When Sc3BiO7 (Cmcm, orthorhombic) (same cell size and shape as Y3BiO7) is calculated with mBEEF, the calculated band gap is 1.68 eV.
When TiBrI2 (Ama2, orthorhombic) (+1% uniaxial strain parallel to [010]) is calculated with HSE06+D3(BJ) (remark: doubtful), the calculated band gap is 0.80 eV.
When Ni4Au3 (I4/mmm, tetragonal) (FM ordering) is calculated with HSE06, the calculated band gap is 0.00 eV.
We ran HSE06 on Ru6Al5P (Immm, orthorhombic) and found that its calculated band gap is 0.00 eV.
We ran SCAN on Nb2Co2SiGe (P-4m2) and found that its calculated band gap is 1.25 eV.
When Zn5SeTe4 (Cm, monoclinic) (+3% uniaxial strain parallel to [001]) is calculated with HSE06, the calculated band gap is 1.93 eV.
When Pt3PdCo4 (P4mm, tetragonal) is calculated with HSE06, the calculated band gap is 0.00 eV.
When Cu2HgGeSeS2Te (Cm, monoclinic) is calculated with PBEsol, the calculated band gap is 0.00 eV.
When C10H4Bi2S2 (P21/c, monoclinic) (-1% biaxial strain parallel to (001)) is calculated with r2SCAN+D3(BJ), the calculated band gap is 0.00 eV.
We ran HSE06 on TaO2 (I41/amd, tetragonal) and found that its calculated band gap is 0.00 eV. Measurements on TaO2 (P42/mnm) find a band gap of 0.3 eV (film, spectroscopic ellipsometry).
We ran vdW-DF-cx on AlSeF (C2/m, monoclinic) and found that its calculated band gap is 2.83 eV.
We ran PBEsol on Hf8Ru3Ni (P4/mmm) and found that its calculated band gap is 0.00 eV.
When Lu8O8H7F (R3m) (at 15 GPa) is calculated with HSE06, the calculated band gap is 4.35 eV.
We ran HSE06 on Li2TlGaSe4 (I-42m) (+3% shear strain between [001] and [110]) and found that its calculated band gap is 1.57 eV.
When Sr2LuIn3O8 (R-3m, rhombohedral) is calculated with PBEsol, the calculated band gap is 1.83 eV.
We ran HISS on Zn8AlGa (C2/m) and found that its calculated band gap is 0.00 eV.
We ran HSE06 on HfNi6Ge6 (P6/mmm) (+1.5% biaxial strain in the (0001) plane) and found that its calculated band gap is 0.00 eV.
When InAl3Se2Te4 (Imm2, orthorhombic) (same cell size and shape as InSb3Se2Te4) is calculated with LDA, the calculated band gap is 0.00 eV.
We ran HSE06+D3(BJ) on Ge5SSe5Te4 (P3m1, trigonal) and found that its calculated band gap is 0.00 eV.
We ran TASK on Na4CdAs2 (R-3m, rhombohedral) (+1.2% biaxial strain parallel to (0001)) and found that its calculated band gap is 1.95 eV.
We ran r²SCAN on VMnCo6 (P-6m2) and found that its calculated band gap is 0.00 eV.
When Mo3Rh (Pm-3n, cubic) is calculated with r²SCAN, the calculated band gap is 0.00 eV.
When Ag2AlGaO4 (P2/m, monoclinic) is calculated with optB86b-vdW, the calculated band gap is 1.10 eV.
When Mg2La2Sb2C (I4/mmm) is calculated with r2SCAN+D3(BJ)-ATM, the calculated band gap is 0.00 eV.